First-principles data

r2SCAN run on Cu₆Ni₂Al₃GeS₁₂ [I-4, no. 82] finished: highest magnetic moment on any atom = 1.28 Bohr magnetons, saturation magnetisation μ_0M_s = 0.00 T, Fermi-level spin polarization magnitude = 0.00 %, energy advantage of parallel spin alignment over the best alternative arrangement = -30 meV per magnetic atom
r2SCAN+U run on TiV₂O₄ [Ama2, no. 40] finished: highest magnetic moment on any atom = 2.14 Bohr magnetons, saturation magnetisation μ_0M_s = 0.00 T, energy advantage of parallel spin alignment over the best alternative arrangement = -206 meV per magnetic atom
r2SCAN run on CaNiGe₂O₆ [C2/c, no. 15] finished: shear modulus = 55 GPa, Young's modulus of elasticity = 142 GPa
r2SCAN run on Hf₂Mn₃Fe [R-3m, no. 166] finished: highest magnetic moment on any atom = 2.89 Bohr magnetons, saturation magnetisation μ_0M_s = 0.00 T, Fermi-level spin polarization magnitude = 0.00 %, energy advantage of parallel spin alignment over the best alternative arrangement = -55 meV per magnetic atom
r2SCAN+rVV10 run on BiGaO₂(CO₃) [Pbcm, no. 57] finished: formation enthalpy = -1.58 eV per atom
r2SCAN run on Hf3O4H4 [P21/m], element: Hf finished: mean Hf 4f7/2 core-level shift due to screening = 0.92 eV
HSE06 run on CsFeMoO₅ [P2₁, no. 4] finished: computed minimum direct energy gap = 4.25 eV, theoretical density = 3.29 g cm⁻³, energy above the convex hull of competing phases = 20 meV atom⁻¹
r2SCAN+DMFT at 600 K, paramagnetic run on Ti₁₁CrAl₆N₆ [P31m, no. 157], double counting: following, bands: r2scan, kelvin: 600 finished: band gap of the paramagnetic state from DMFT = 0.0 eV
r2SCAN run on ZrTiCr₂Ge₂ [P4/nmm, no. 129] finished: volume = 16.3 Å³/atom
r2SCAN run on SrCaMoTe4 [P2/m] finished: volume = 32.3 Å³/atom
r2SCAN run on Co₃Ni₃Cu [R-3m, no. 166] (remark: the magnetic order is undecided) finished: highest magnetic moment on any atom = 2.02 Bohr magnetons, saturation magnetisation μ_0M_s = 0.00 T, Fermi-level spin polarization magnitude = 0.00 %, energy advantage of parallel spin alignment over the best alternative arrangement = 0.0 meV per magnetic atom
G0W0@r2SCAN run on CsIBr2 [Pnma] finished: computed minimum direct gap minus fundamental gap from G0W0, excluding exciton binding = 0.01 eV
r2SCAN+U run on Cu₂MnSnO₄ [P2/m, no. 10] finished: net magnetic moment μ = 0.00 μB/atom
r2SCAN+rVV10 run on Se [P-3m1], no spin finished: theoretical density = 5.48 g cm⁻³, cohesive energy = 2.51 eV per atom; vs experiment: Se (P3121): cohesive energy = 227.2 kJ/mol (sublimation enthalpy at 298 K); Se (phase not stated): density = 4.81 g/cm³ (printed as specific gravity)
r2SCAN run on chalcopyrite CdSiAs₂ finished: clamped-ion permittivity ε∞ computed with the r2SCAN functional = 11.38; vs experiment: electronic permittivity = 11.6 (in the basal plane)
r2SCAN run on CrRu₄Ga₂Al(100) [I4/mmm, no. 139] finished: γ_surf = 2.18 J m-2
r2SCAN run on LiAlH4 [P21212] finished: volume = 8.3 Å³/atom; vs experiment: LiAlH4 (P21/c): volume = 11.47 Å³/atom (diffraction)
r2SCAN run on NiP [Pbca, no. 61] finished: bulk modulus K = 163 GPa
PBEsol+DMFT at 600 K with a fixed double counting, paramagnetic run on D022 VPd₃ [I4/mmm, no. 139], double counting: fixed, bands: pbesol, kelvin: 600 finished: band gap of the paramagnetic state from DMFT = 0.0 eV, DMFT mass enhancement 1/Z = 1.70, DMFT-calculated electronic heat capacity coefficient per f.u. = 14.5 mJ/(mol K²), max. long-lived local moment mz (DMFT, PM phase) = 0.97 Bohr magnetons, maximum instantaneous local moment along a single axis (DMFT) = 2.16 Bohr magnetons
HSE06 run on AlPO₄ [R3m, no. 160] finished: computed minimum direct energy gap = 7.00 eV
r2SCAN+rVV10 run on ZrSeS [P2₁/m, no. 11] finished: volume = 24.4 Å³/atom
r2SCAN run on Ti₆AlSb [Pm-3, no. 200] finished: volume = 17.6 Å³/atom
r2SCAN+rVV10 run on GaSnSbSe5 [Pnma] finished: volume = 27.9 Å³/atom
r2SCAN run on Fe₆ZnAlC₂ [R-3m, no. 166] finished: formation enthalpy = 0.03 eV per atom
r2SCAN run on SrLa₄Ge₂BiO [I4/mcm, no. 140] finished: theoretical density = 6.30 g cm⁻³, energy above the convex hull of competing phases = 23 meV atom⁻¹, cohesive energy = 4.86 eV per atom, density of states at the Fermi level = 0.48 per eV per atom
r2SCAN+U run on LiFeP₂O₇ [P-1, no. 2] finished: bulk modulus K = 131 GPa
r2SCAN run on TaMn2Fe6 [I41/amd], (107) surface finished: γ_surf = 2.40 J m-2
PBEsol run on Mo(N₃)₂N(201) [P4mm, no. 99] finished: γ_surf = 0.27 J m-2
r2SCAN run on Mn₇Ir(111) [Fm-3m, no. 225] finished: γ_surf = 1.76 J m-2
optB86b-vdW run on K₂CuP [Cmcm, no. 63] finished: volume = 25.5 Å³/atom
r2SCAN run on MgReO3 [P-1], (213) surface finished: γ_surf = 1.40 J m-2
r2SCAN run on AlSi [Cmmm, no. 65] finished: net magnetic moment μ = 0.00 μB/atom